Computed values

compound	space group	functional	high-frequency dielectric constant (HSE06)	measured
chalcopyrite CuBSe2	I-42d	HSE06, on the structure from r2SCANh	7.78	-
Rb2TeS4	C2/m	HSE06, on the structure from r2SCANh	5.24	-
huntite-type NdAl3(BO3)4	-	HSE06, on the structure from r2SCANh	3.05	-
Bi2GeO5	Cmc21	HSE06, on the structure from r2SCAN	4.62	-
orthorhombic SnWO4	-	HSE06, on the structure from r2SCANh	5.81	-
CuAlSeS	Cc	HSE06, on the structure from r2SCAN+rVV10	5.94	-
Bi2FeGaO6	P1	HSE06, on the structure from r2SCAN+U	5.14	-
Y2FeCrO6	P21/c	HSE06, on the structure from r2SCAN+U	4.81	-
CrO(PO4)	P4/n	HSE06, on the structure from r2SCAN+rVV10	3.95	-
Ca2AlF7	Pnma	HSE06, on the structure from r2SCAN	2.01	-
ZnCrO4	Cmcm	HSE06, on the structure from r2SCAN	4.02	-
ZnSe	-	HSE06, on the structure from r2SCAN+rVV10	6.02	electronic permittivity = 5.9
Lu2TiO5	Cmcm	HSE06, on the structure from r2SCAN+rVV10	3.85	-
Ba4SrHf5O15	R-3m	HSE06, on the structure from r2SCAN	4.06	-
PbS	Pnma	HSE06, on the structure from r2SCAN+rVV10	11.01	PbS (cubic, Fm-3m): electronic permittivity = 17.2
monoclinic AlNbO4	-	HSE06, on the structure from r2SCAN	3.72	-
LuMoO4	P-1	HSE06, on the structure from r2SCANh	4.89	-
Al5As3Se3	Pmm2	HSE06, on the structure from r2SCAN+rVV10	6.60	-
Na2Zn2O3	P21/c	HSE06, on the structure from r2SCAN	3.22	-
MgFeGaO4	P4122	HSE06, on the structure from r2SCAN+U	3.98	-
HgCdPCl	Pmma	HSE06, on the structure from r2SCAN+rVV10	5.09	-
thortveitite (Sc2Si2O7)	-	HSE06, on the structure from r2SCAN	3.16	-
BaLu2Te4	Pnma	HSE06, on the structure from r2SCAN	7.20	-
Sc3AlO6	R-3	HSE06, on the structure from r2SCAN0	3.75	-